Computed values

tetragonal Cu<sub>2</sub>AlGaTe<sub>4</sub> [I-4], 1/1 superlattice by DFT-PBEsol -> atomic volume 26.8 Å³ per atom
hexagonal Zr<sub>2</sub>PdAuGa<sub>2</sub> [P-6m2], 1/1 superlattice by DFT-HSE06 -> atomic volume 17.6 Å³ per atom
alpha-VIr [Cmmm] by DFT-HSE06 -> atomic volume 13.4 Å³ per atom; vs observed: volume 13.67 Å³/atom (diffraction)
CoNiPt2 [Pmmm], 3 + 3 superlattice by EAM (force field) -> atomic volume 12.7 Å³ per atom
HfAuGa [F-43m] by DFT (LDA) -> atomic volume 19.3 Å³ per atom
HfZrO4 [Pm], 3 + 3 superlattice by DFT-PBEsol -> atomic volume 11.1 Å³ per atom
tetragonal Pt<sub>2</sub>Pd<sub>2</sub>SiGe [P4mm], 1/1 superlattice by DFT-r2SCAN -> atomic volume 15.5 Å³ per atom
trigonal HfZrCu<sub>2</sub>Ga<sub>2</sub> [P-3m1], 1/1 superlattice by DFT-PBEsol -> atomic volume 15.9 Å³ per atom
orthorhombic MgCuAgSnTe<sub>4</sub> [P222], 1/1 superlattice by DFT-r2SCAN -> atomic volume 31.7 Å³ per atom
Ta4VWMn2 [P4/mmm], 2 + 2 superlattice by DFT-r2SCAN -> atomic volume 15.3 Å³ per atom
NiAs-type BaO by r²SCAN+SOC -> atomic volume 20.5 Å³ per atom
monoclinic Al<sub>6</sub>N<sub>3</sub>P<sub>2</sub>As [Pm] by SevenNet-0 (machine-learned potential) -> atomic volume 15.1 Å³ per atom
monoclinic Ti<sub>2</sub>TaNb [P2<sub>1</sub>/m], 2/2 superlattice by MACE-MPA-0 (machine-learned potential) (remark: doubtful: it relaxed to a cell whose proportions differ from the given one's by over 8%) -> atomic volume 17.7 Å³ per atom
hexagonal Sr<sub>3</sub>Pb<sub>3</sub>N<sub>2</sub>Bi<sub>2</sub> [P-6m2], 1/1 superlattice by r²SCAN+rVV10 -> atomic volume 27.4 Å³ per atom
cubic NiAl<sub>2</sub> [Fm-3m] by DFT-r2SCAN -> atomic volume 14.9 Å³ per atom
cubic TiPdNiAl [F-43m] by DFT (LDA) -> atomic volume 13.3 Å³ per atom
Ca2Cu2BiSb [P-4m2], 2 + 2 superlattice by r²SCAN-L -> atomic volume 23.8 Å³ per atom
AlGaSSe2 [Imm2], 1 + 1 superlattice by DFT-PBEsol -> atomic volume 27.1 Å³ per atom
LuTaN2 [P63/mmc] by DFT-PBEsol -> atomic volume 11.4 Å³ per atom
cubic TaMo<sub>2</sub> [Fd-3m] by DFT-r2SCAN -> atomic volume 16.9 Å³ per atom
SnS2 [I-42d] by MACE-MPA-0 (machine-learned potential) -> atomic volume 29.7 Å³ per atom
Ag1 As2 Cu1 O2 Th2 [P-4m2, no. 115] by OFR2 -> atomic volume 17.1 Å³ per atom
orthorhombic PdAu<sub>2</sub>Se [Cmcm] by PET-OMAD-S (machine-learned potential) -> atomic volume 17.7 Å³ per atom
monoclinic Ag<sub>2</sub>SnAsP [P2/c], 2/2 superlattice by SevenNet-0 (machine-learned potential) -> atomic volume 21.6 Å³ per atom